Computed values

Task: estimate the r2SCAN result for a P-on-Sb substitution in monoclinic SnSbTe3 [P21/m, monoclinic] (substituted fraction x = 1/8) (remark: doubtful: it includes the strain energy of another functional's geometry).
Answer: substitution energy E_sub 0.8 eV

Q: What does mBEEF give for an As-on-O substitution (next to 2 Mo and 1 Zn) in hexagonal Mo3Zn2O8 [P63mc, hexagonal] (substituted fraction x = 1/16) (remark: doubtful: the cells may differ in a second way, such as a distortion that only some of them made, so their differences needn't come from the stated change)?
A: The calculated largest gap near E_F is 0.412 eV.
Experimentally, undoped Mo3Zn2O8 (polar hexagonal A2Mo3O8 (kamiokite type), P63mc) has a band gap of 1.75 eV (single crystal, optical transmittance).

Task: estimate the PBEsol result for Se substituting for Te (site 5 of 7) in MgCd5ZnTe7 [R3m] (1 in 21).
Answer: substitution energy E_sub -0.4 eV

Q: What does HSE06 give for cubic Ba4S3O [P-43m, cubic]?
A: The formation energy per atom is -2.1 eV/atom.

Q: What does rVV10 give for a vanadium-on-Se substitution in beta-InSe [P63/mmc, hexagonal] (substituted fraction x = 1/16) (remark: doubtful: the moment doesn't fit the electron count, so bands are partly filled on this k-mesh)?
A: The total magnetization of the cell is 2.781 Bohr magnetons and the highest spin moment of any atom is 2.518 Bohr magnetons.

Task: estimate the BLYP result for the (101) facet of tetragonal U2N2Te [I4/mmm, tetragonal] (d_slab = 11.0 Å).
Answer: magnetic moment per atom 0.8 μB/atom

Task: estimate the MACE-MPA-0 (machine-learned potential) result for Zr6CN4O [C2].
Answer: Voigt–Reuss–Hill shear modulus 126.4 GPa, isotropic Young's modulus in the Voigt–Reuss–Hill (VRH) scheme 322.1 GPa, highest zone-center phonon frequency of the computed cell 540.0 1/cm, ΔE_mix vs. C2/m Zr6C5O and C2/m Zr6N5O -36.71 meV atom⁻¹, Poisson's ratio (Voigt–Reuss–Hill average) 0.274 and polycrystalline longitudinal elastic wave velocity v_l 7.592 km s⁻¹

Task: estimate the HSE06 result for K6CuSi2O8 [P-1].
Answer: a-axis lattice constant 6.237 angstrom, cell length b 6.712 angstrom and lattice constant c 7.543 angstrom